Calculated properties

DFT-PBEsol gives Sn₂Pb₆Se₅Te₂S (Pm) an average bond length from Te to its 6 closest atoms of 3.161 Å and an average bond length from S to its 6 closest atoms of 3.017 Å.
r²SCAN+D3(BJ) gives a sheet of Mo2S3Te (Cm) (2 layers) a harmonic mean of the directional hole effective masses of 1.661 m₀.
DFT-PBE predicts that MnP-type WP(100) (11.4-Å-thick slab) has a calculated E_gap of 0.00 eV. In the lab, bulk WP (B31, Pnma) shows a band gap of 0 eV (a metal, no gap).
DFT (r2SCAN) gives the (111) surface of L12 ScIr3 (Pm-3m) (4.5 Å film) (remark: doubtful: it includes the strain energy of another functional's geometry) a surface energy σ of 2.12 J/m^2.
revPBE+D3(BJ) predicts that the (110) surface of SnSiO4 (I41/amd) (7.0 Å film) (remark: doubtful: it includes the strain energy of another functional's geometry) has a surface energy σ of 1.41 J/m^2.
hybrid DFT (HSE06) gives the (100) surface of BaAl2Te4 (I422) (8.5 Å film) a calculated E_gap of 2.86 eV.
PBE+D3(BJ) gives an atomically thin sheet of NbS₂ (P6₃/mmc) (2-layer stack) a mean distance to the closest neighbouring atom of 2.466 Å, a separation of the outermost nuclei along the surface normal of 8.948 Å and an average layer spacing d_avg of 5.808 Å.
revPBE predicts that the (100) surface of HfTa2O6 (I4/mmm) (3.5 Å film) (remark: doubtful: it includes the strain energy of another functional's geometry) has a surface energy σ of 0.52 J/m^2.
DFT-PBEsol predicts that a substitutional In impurity at the Cd site (In_Cd) (site 1 of 5) in Cd₅HgS₆ (Pm) (site fraction 1/10) has a substitutional energy of 0.60 eV.
optB86b-vdW gives In₄AsP₃ (Cm) a calculated E_gap of 0.15 eV.
DFT-PBE predicts that CrVO4-type InVO₄ has a cell length a of 5.799 Å, a b of 8.703 Å and a lattice parameter c of 6.747 Å. Experiment gives InVO4 (Cmcm) a = 5.765, b = 8.542, c = 6.592 Å (on the paper's own axes).
DFT-PBEsol predicts that an atomically thin sheet of MoTe₂ has a calculated largest gap near EF of 1.202 eV and a calculated HOMO-LUMO energy gap ΔEHL of 1.202 eV.
DFT (LDA) predicts that an atomically thin sheet of W₂Mo₂S₇Se (Pm) (1-layer-thick film) (remark: doubtful) has an ionisation energy of 5.86 eV.
DFT-PBEsol predicts that the (11-20) surface of AgCuAl (P3m1) (5.6 Å film) has a surface energy σ of 1.24 J/m^2.
DFT-PBE predicts that InGaB₆Sb₈ (Amm2) has a volume per atom of 21.5 Å^3/atom.
DFT-PBEsol predicts that beta-Si₃N₄(0001) (4.4-Å-thick slab) has a conduction band minimum below the vacuum level of 4.60 eV. Experiment gives Si3N4 (amorphous) an electron affinity of 2.1 eV.
DFT-PBE gives a (100) film of TiNbO4 (about 10 Å thick ({110} on the underlying tetragonal axes), with S for the outermost O) a mean distance to the closest neighbouring atom of 2.021 Å, a separation of the outermost nuclei along the surface normal of 10.49 Å and a minimum distance d_min from a substitution site to any atom in the rest of the slab of 2.313 Å.
DFT-PBEsol predicts that BaSrNb₂O₆ (Fm3̄m) has an average DOS within approximately ±0.4 eV of the Fermi level of 0.239 states/eV per atom and an alloy formation enthalpy from the Pm3̄m parent compounds SrNbO₃ and BaNbO₃ of 3.860 meV per atom.
DFT-PBEsol gives the (110) surface of NiFe (P4/mmm) (5.1 Å film) a vacuum work function of 4.71 eV.
DFT-PBE predicts that TaWN₂(100) (Imm2) (5.8-Å-thick slab) has a surface energy σ of 2.31 J/m^2.
revPBE+D3(BJ) predicts that MgCdSe₂(112̄0) (R3m) (4.3-Å-thick slab) has a calculated E_gap of 2.73 eV.
vdW-DF-cx predicts that a substitutional Ga impurity at the Mg site (Ga_Mg) in Mg₂Mn₃AlSe₈ (R3̄m) (site fraction 1/4) (remark: doubtful: it includes the strain energy of another functional's geometry) has a substitutional energy of 1.27 eV.
DFT-PBEsol predicts that Cd₆Mg₅HgS₆Te₆ (P31m) has an electron effective mass of 0.14 m₀.
HSE06@PBE predicts that monoclinic Ga₂O₃(100) (6.1-Å-thick slab) has an ionisation energy of 8.41 eV.
DFT-PBEsol gives a neutral Sn-on-Co antisite in La3Co4Sn13 (Pm-3n) (40-atom cell) an average DOS within approximately ±0.4 eV of the Fermi level of 0.454 states/eV per atom.
vdW-DF-cx gives the (100) surface of MgPbO2 (P4/nmm) (8.0 Å film) a calculated minimum direct band gap of 0.388 eV.
HSEsol predicts that rhombohedral BiFeO₃ (R3c) (remark: not the ground state) has a net magnetic moment μ of 1.00 Bohr magnetons per atom. Measurements on BiFeO3 (perovskite) find a saturation moment per atom of 0.01 μB (in a saturating field, 5 K, weak ferromagnetism of canted antiferromagnet, epitaxial film, SQUID magnetometry).
DFT-PBEsol gives Na₈Tl₂Cl₃F₅Br₂ (Pm) a harmonic mean of the directional hole effective masses of 0.862 m₀.
DFT (r2SCAN) gives TaMo₂WCN₃ (P3m1) a volume per atom of 10.3 Å^3/atom.
EAM (force field) predicts that Ti₃Ag(0001) (P6₃/mmc) (4.8-Å-thick slab) has a surface energy σ of 1.21 J/m^2.
DFT (LDA) gives CdZnS₂(112̄0) (R3m) (5.9-Å-thick slab) a conduction band minimum below the vacuum level of 4.06 eV.
SevenNet-l3i5 (machine-learned potential) gives a neutral Zn-on-Sn antisite in ZnSnPAs (R3m) (28-atom cell, from the pure elements) a defect formation enthalpy ΔHf of 0.01 eV.